DFT results

B2S3 (space group P21/c) / HSE06 / calculated minimum direct energy gap: 3.27 eV
CdBe₄Te₅ (space group I-4m2, tetragonal) / HSE06 / calculated minimum direct energy gap: 2.48 eV
Li₂CdGeS₄ (space group Pmn2₁, orthorhombic) / HSE06 / calculated minimum direct energy gap: 3.47 eV / calculated electronic band gap Eg with SOC included: 3.45 eV / density: 3.18 g/cm3 / energy relative to competing phases: -11 meV atom⁻¹ [experiment: band gap 3.05 eV (powder, diffuse reflectance), optical gap 3.1 eV (diffuse-reflectance spectroscopy)]
Bi2(SO4)3 (space group C2/c) / HSE06 / calculated minimum direct energy gap: 6.05 eV
Al₃O₃(PO₄) (space group R3m, rhombohedral) / HSE06 / calculated minimum direct energy gap: 7.50 eV / density: 3.34 g/cm3 / energy relative to competing phases: 35 meV atom⁻¹
Ca2DyRuO6 (space group C2/m) / HSE06 (remark: 4f levels left out) / calculated minimum direct energy gap: 2.58 eV
PtAl₇W₁₂O₄₈ (space group P1, triclinic) / HSE06 / calculated minimum direct energy gap: 2.46 eV
Ba2Ta2O7 (space group Cmcm) / HSE06 / calculated minimum direct energy gap: 4.39 eV / calculated electronic band gap Eg with SOC included: 4.31 eV
stannite Cu2ZnGeS4 (space group I-42m) / HSE06 / calculated minimum direct energy gap: 1.64 eV / calculated electronic band gap Eg with SOC included: 1.63 eV [experiment: band gap 2.25 eV (stannite, 300 K, direct)]
Rb₂AlF₅ (space group Pnma, orthorhombic) / HSE06 / calculated minimum direct energy gap: 9.06 eV
Y6UO12 (space group R-3) / HSE06 / calculated minimum direct energy gap: 3.80 eV
AgCd₂InS₄ (space group Cm, monoclinic) / HSE06 / calculated minimum direct energy gap: 1.24 eV
hexagonal GeSb₄Te₇ (space group P-3m1, trigonal), no spin / r2SCAN+rVV10 / calculated minimum direct energy gap: 0.35 eV
Mg₆VO₈ (space group Fm-3m, cubic) / HSE06 / calculated minimum direct energy gap: 2.95 eV / density: 3.65 g/cm3 / energy relative to competing phases: 36 meV atom⁻¹
Pr₃Si₂O₇Cl₃ (space group P2₁, monoclinic) / HSE06 (remark: 4f levels left out) / calculated minimum direct energy gap: 6.43 eV
AgCuZnSnTe₄ (space group I-4, tetragonal) / HSE06 / calculated minimum direct energy gap: 0.62 eV / calculated electronic band gap Eg with SOC included: 0.37 eV
kesterite Cu₂ZnSiTe₄ / r2SCAN+rVV10 / calculated minimum direct energy gap: 0.91 eV [experiment: Cu2ZnSiTe4 (stannite, I-42m): band gap 1.47 eV (300 K, direct)]
AgMg₂InS₄ (space group Cm, monoclinic) / HSE06 / calculated minimum direct energy gap: 1.74 eV
hexagonal GeSb2Te4 (space group R-3m) / HSE06 / calculated minimum direct energy gap: 0.66 eV / calculated electronic band gap Eg with SOC included: 0.23 eV
Ge4SiSe6 (space group Cc) / HSE06 / calculated minimum direct energy gap: 1.81 eV / calculated electronic band gap Eg with SOC included: 1.61 eV
SrAgTeF (space group P4/nmm, tetragonal) / HSE06 / calculated minimum direct energy gap: 2.29 eV
LiSrBi (space group Pnma, orthorhombic) / HSE06 / calculated minimum direct energy gap: 1.08 eV / calculated electronic band gap Eg with SOC included: 0.51 eV
Ca₄Sb₂Te (space group I-42d, tetragonal) / HSE06 / calculated minimum direct energy gap: 2.08 eV / calculated electronic band gap Eg with SOC included: 1.66 eV
GeSi₇ (space group P-43m, cubic) / HSE06 / calculated minimum direct energy gap: 0.96 eV / calculated electronic band gap Eg with SOC included: 0.93 eV